## YNbCoPd (Amm2, orthorhombic), at 6 GPa
DFT-PBEsol results
calculated electronic band gap: 0.00 eV

## ordered Mg0.5Zn0.5Se (P3m1, trigonal), +1.5% uniaxial strain along [11-20]
DFT-PBE results
calculated electronic band gap: 1.49 eV

## CdHgSSe (Pmm2, orthorhombic), +2.4% biaxial strain in the (001) plane
MS2 results
calculated electronic band gap: 0.17 eV

## Ba2ZrSnO6 (P4/mmm)
HSE06@PBE results
calculated electronic band gap: 4.04 eV
observed: BaZr0.5Sn0.5O3 (alloy, Pm-3m): band gap 4.2 eV (UV-vis diffuse reflectance at room temperature)

## Ba3Pb2 (P43212, tetragonal)
DFT (LDA) results
calculated electronic band gap: 0.42 eV

## defect chalcopyrite HgAl2Te4, at 4 GPa
DFT-HSE06 results
calculated electronic band gap: 1.57 eV

## InPS2Te2 (C2)
GW (G₀W₀@PBE) results
calculated electronic band gap: 0.81 eV

## WTi3C4 (R-3m, rhombohedral)
revPBE results
calculated electronic band gap: 0.00 eV

## ordered Zr0.5Ti0.5O2 (I-4m2, tetragonal), +4.5% biaxial strain in the (001) plane, other dimensions held
GW (G₀W₀@PBE) results
calculated electronic band gap: 3.35 eV
observed: unstrained Zr0.5Ti0.5O2 (alloy, Pbcn): band gap 3.65 eV (diffuse reflectance at room temperature)

## SnSiGe2 (I-42d), -3% biaxial strain in the (001) plane, other dimensions held
DFT-PBE results
calculated electronic band gap: 0.40 eV

## MoSTe (R3m, rhombohedral)
HSE06@PBE results
calculated electronic band gap: 0.75 eV

## InGa3As2Sb2 (Pm, monoclinic), +1.12% shear strain between [001] and [010]
revPBE results
calculated electronic band gap: 0.00 eV

## Hf2GeSiTe2 (P-4m2), +1% biaxial strain in the (001) plane
DFT-PBE results
calculated electronic band gap: 0.00 eV

## rock-salt LiCl (Fm-3m), +1% uniaxial strain along [111]
DFT-PBEsol results
calculated electronic band gap: 6.11 eV
observed: unstrained LiCl (Fm-3m): optical gap 8.6 eV (lowest absorption peak)

## Pb2CGe (R3m, rhombohedral)
r²SCAN+D3(BJ) results
calculated electronic band gap: 0.00 eV

## L11 AgSbTe2
PBEsol+SOC results
calculated electronic band gap: 0.00 eV
observed: AgSbTe2 (Fm-3m): band gap 0.01 eV (very narrow gap, indirect)

## ZrGeO4 (P4/nbm, tetragonal)
DFT-HSE06 results
calculated electronic band gap: 5.38 eV

## BaSrFeBiO6 (F-43m, cubic), at 4 GPa
optB86b-vdW results
remark: not the ground state
calculated electronic band gap: 0.00 eV

## ScNbCS (R3m), -0.8% uniaxial strain along [0001]
DFT-r2SCAN results
calculated electronic band gap: 0.00 eV

## KLiBi2O6 (R3, rhombohedral)
WC results
calculated electronic band gap: 0.34 eV

## HfZr2SiO8 (Pm)
DFT-r2SCAN results
calculated electronic band gap: 3.38 eV

## ordered Si0.5Sn0.5 (R3m, rhombohedral)
DFT-PBEsol results
calculated electronic band gap: 0.29 eV

## RbLaS2 (R-3m, rhombohedral), -1% biaxial strain in the (0001) plane
HSE06@PBE results
calculated electronic band gap: 3.50 eV
observed: RbLaS2 (R-3m): band gap 3.84 eV (doped, band edge in photoluminescence excitation)

## ordered MnS0.5Se0.5 (P-6m2, hexagonal), -2% uniaxial strain along [1-100]
DFT-PBEsol results
calculated electronic band gap: 0.00 eV

## TiTaNb2Ir8 (R3m, rhombohedral)
DFT-r2SCAN results
calculated electronic band gap: 0.00 eV

## YGaO3 (R-3c, rhombohedral)
DFT-HSE06 results
calculated electronic band gap: 5.41 eV

## AlP (P63mc, hexagonal), at 10 GPa
PBE0@PBE results
calculated electronic band gap: 3.20 eV
observed: AlP (phase not stated) at ambient pressure: band gap 2.45 eV (approximate)

## HfTa2 (Fd-3m)
LDA+SOC results
calculated electronic band gap: 0.00 eV

## ordered Si0.5Ge0.5 (P63mc, hexagonal), -4.5% biaxial strain in the (0001) plane, other dimensions held
PBE0 results
calculated electronic band gap: 1.27 eV
observed: Si0.5Ge0.5 (alloy, amorphous): optical gap 1.45 eV (film, hydrogenated a-Si,Ge:H, about 50 at.% Ge, glow discharge, Tauc plot)

## Pb3HfTi2O9 (Cm, monoclinic)
DFT-PBE results
calculated electronic band gap: 2.06 eV

## Ag6SiWO8 (R3, rhombohedral)
DFT-HSE06 results
calculated electronic band gap: 2.04 eV

## In3AlP2As2 (Amm2, orthorhombic), Amm2 order with 42% unlike pairs
PBE0@PBE results
calculated electronic band gap: 1.92 eV